Computed values

r²SCANh gives B2 F1 O4 Sb1 (space group No. 31) a calculated Eg^dir of 6.01 eV, a calculated Eg^SOC of 5.26 eV, a density of 3.57 g/cm3 and a signed distance to the hull of all other phases (positive above) of 45 meV atom⁻¹. PBE predicts that I3 Li5 O1 (space group No. 83) has a density of 3.81 g/cm3, a signed distance to the hull of all other phases (positive above) of 113 meV atom⁻¹ and an E_coh per atom of 3.01 eV atom⁻¹. r2SCAN predicts that Al1 Ba1 F6 Na1 (space group No. 131) has an E_form of -3.8 eV atom⁻¹. r2SCAN gives Ca1 P2 Zn2 (space group No. 164) a density of 4.07 g/cm3 and an E_coh per atom of 3.21 eV atom⁻¹. PBE predicts that Ni1 Sb1 Sc1 (space group No. 62) has a calculated electronic band gap of 0.0 eV. Experimentally, Ni1 Sb1 Sc1 (F-43m) has a band gap of 0.38 eV (Arrhenius fit of resistivity). r²SCAN+rVV10 gives Cu1 F4 V1 (space group No. 109) a maximum atomic magnetic moment μ_max of 1.87 Bohr magnetons, a magnetization of 0.33 T and an abs(P(EF)) of 100 %. r²SCAN+U fit to orders, Monte Carlo gives Co1 Cs1 O2 (space group No. 15) (transition: Néel) a T_N (fit to magnetic configurations) of 709 K. When Co1 Cs1 O2 (Cmce) is measured, the Néel temperature is 423.7 K (by muon-spin relaxation). r²SCAN+U predicts that Fe9 Mo1 O16 (space group No. 156) has a volume per atom of 11 Å³ per atom. r²SCAN+rVV10 predicts that Cl2 Ge1 La2 (space group No. 166) has a density of 4.57 g/cm3, a signed distance to the hull of all other phases (positive above) of 18 meV atom⁻¹ and an E_coh per atom of 5.03 eV atom⁻¹. HSE06 gives C2 Cd1 Cs2 O6 (space group No. 166) a calculated Eg^dir of 4.63 eV, a density of 4.41 g/cm3 and a signed distance to the hull of all other phases (positive above) of 34 meV atom⁻¹. HSE06 gives CoAuSe2Br4 (space group P21) a calculated Eg^dir of 1.14 eV. r2SCAN gives Cd2 Pt1 Y1 (space group No. 63) an E_form of -0.7 eV atom⁻¹. r2SCAN predicts that Gd1 Rh1 Si1 (space group No. 62) (remark: the magnetic order is undecided) has a maximum atomic magnetic moment μ_max of 7.09 Bohr magnetons, a magnetization of 1.55 T, an abs(P(EF)) of 1 % and an energetic preference for ferromagnetism over the lowest-lying alternative ordering of 1 meV per magnetic atom. r2SCAN gives Pt2ZrAl (space group P63/mmc) an elastic shear modulus of 72 GPa and a Young's modulus (Y) of 191 GPa. r2SCAN gives Co1 H5 Sr2 (space group No. 107) an E_form of -0.5 eV atom⁻¹. r2SCAN predicts that FeOBr (space group Pmmn) has an E_form of -1.2 eV atom⁻¹. PBE with spin-orbit coupling in second variation predicts that Mn1 O3 Tc1 (space group No. 148) has an orbital part of the moment on the most strongly magnetic atom with the Perdew-Burke-Ernzerhof functional of 0.005 Bohr magnetons. PBE gives Zr2Ti3Sn4 (space group P63/mcm) a magnetic moment of 0.0 μ_B/atom. r²SCAN+rVV10 predicts that Lu2 Na1 O6 Ta1 (space group No. 146) has an E_form of -3.4 eV atom⁻¹. r2SCAN gives Mn2 O6 Ta1 Ti1 (space group No. 146) an E_form of -2.7 eV atom⁻¹. r2SCAN predicts that Ni3 Ta1 (space group No. 139) has an E_form of -0.3 eV atom⁻¹. r²SCAN+U predicts that Ca4 Fe1 O5 (space group No. 12) (remark: the magnetic order is undecided) has a magnetic moment of 0.4 μ_B/atom. PBE predicts that Tb3Nb2B10 (space group P6/mmm) (no spin) has an E_form of -0.7 eV atom⁻¹. PBEsol predicts that CoOsIr2 (space group P-3m1) has a magnetic moment of 0.0 μ_B/atom.